First-principles data

* rhombohedral MgCu$_4$Cd$_2$ (space group R$\bar{3}$, no. 148): a learned potential, Reuss's bound at 300 K, on a structure that the potential relaxed and DFT didn't K$_R$ (300 K, MLIP) 83.0 GPa
* cubic Mg$_3$HfNi$_8$Ga$_4$ (space group Pm$\bar{3}$m, no. 221): a learned potential, Reuss's bound at 300 K, on a structure that the potential relaxed and DFT didn't K$_R$ (300 K, MLIP) 127.3 GPa
* cubic MgNi$_2$Pb (space group Fm$\bar{3}$m, no. 225): a learned potential, Reuss's bound at 300 K, on a structure that the potential relaxed and DFT didn't K$_R$ (300 K, MLIP) 97.4 GPa
* cubic LaSe (space group Fm$\bar{3}$m, no. 225): a learned potential, Reuss's bound at 300 K, on a structure that the potential relaxed and DFT didn't K$_R$ (300 K, MLIP) 78.5 GPa [lab value: bulk modulus = 74 GPa (powder, synchrotron X-ray diffraction in a diamond anvil cell)]
* rhombohedral Be$_2$SiO$_4$ (space group R$\bar{3}$, no. 148): a learned potential, Reuss's bound at 300 K, on a structure that the potential relaxed and DFT didn't K$_R$ (300 K, MLIP) 187.0 GPa [lab value: bulk modulus = 201 GPa (phenakite, single crystal, isothermal, single-crystal XRD compression)]
* cubic Ti$_3$Fe$_2$Ga (space group Fd$\bar{3}$m, no. 227): a learned potential, Reuss's bound at 300 K, on a structure that the potential relaxed and DFT didn't K$_R$ (300 K, MLIP) 138.5 GPa
* Ba2CrNbO6 (space group Fm-3m): a learned potential, Reuss's bound at 300 K, on a structure that the potential relaxed and DFT didn't K$_R$ (300 K, MLIP) 170.8 GPa
* cubic OsSi (space group P2$_1$3, no. 198): a learned potential, Reuss's bound at 300 K, on a structure that the potential relaxed and DFT didn't K$_R$ (300 K, MLIP) 230.0 GPa